{"compound": "lanthanum monohydride", "space_group": "P6₃/mmc", "method": "DFT-r2SCAN", "bulk resistivity at room temperature [μΩ·cm]": 49.2}
{"compound": "cubic rhenium trioxide", "system": "[110] axis strained uniaxially by -0.75%", "method": "DFT-PBEsol", "bulk resistivity at room temperature [μΩ·cm]": 4.8, "measured": "unstrained ReO3 (Pm-3m): resistivity 6.95 μΩ cm (300 K)"}
{"compound": "β-lithium aluminide", "space_group": "Fd3̄m", "system": "[110] axis strained uniaxially by -1%", "method": "DFT-PBEsol", "remark": "doubtful: the k-mesh, or the interpolation on it, may be too coarse", "bulk resistivity at room temperature [μΩ·cm]": 33.6, "measured": "unstrained LiAl (Fd-3m): resistivity 27 μΩ cm (295 K)"}
{"compound": "ordered RuGe₀.₅Si₀.₅", "space_group": "P4/mmm", "method": "DFT-r2SCAN", "bulk resistivity at room temperature [μΩ·cm]": 5.0}
{"compound": "Hf₂CN", "space_group": "R3̄m", "method": "DFT-r2SCAN", "bulk resistivity at room temperature [μΩ·cm]": 11.1}
{"compound": "hexagonal close-packed zinc", "system": "pressure: 20 GPa", "method": "DFT-r2SCAN", "bulk resistivity at room temperature [μΩ·cm]": 4.4, "measured": "Zn (P63/mmc) at ambient pressure: resistivity 5.92 μΩ cm (298 K, conductivity)"}
{"compound": "WNb", "space_group": "Pm3̄m", "method": "DFT-PBEsol", "bulk resistivity at room temperature [μΩ·cm]": 4.0}
{"compound": "MoVN₂", "space_group": "P6̄m2", "method": "DFT-r2SCAN", "bulk resistivity at room temperature [μΩ·cm]": 16.9}
{"compound": "Ti₂CGe MAX phase", "system": "(0001) plane strained biaxially by +3%, remaining dimensions unchanged", "method": "DFT-PBEsol", "bulk resistivity at room temperature [μΩ·cm]": 20.3, "measured": "unstrained Ti2CGe (211 MAX phase, P63/mmc): resistivity 30 μΩ cm (300 K)"}
{"compound": "W2NbC3", "space_group": "P-6m2", "method": "DFT-r2SCAN", "bulk resistivity at room temperature [μΩ·cm]": 26.0}
{"compound": "hcp yttrium", "space_group": "P6₃/mmc", "system": "(112̄0)-plane biaxial strain: -1.5%", "method": "DFT-r2SCAN", "bulk resistivity at room temperature [μΩ·cm]": 58.2, "measured": "unstrained Y (P63/mmc): resistivity 59.6 μΩ cm (polycrystal, 295 K, handbook value)"}
{"compound": "Ti₂CuAl", "space_group": "P4/mmm", "method": "DFT-PBEsol", "bulk resistivity at room temperature [μΩ·cm]": 28.8}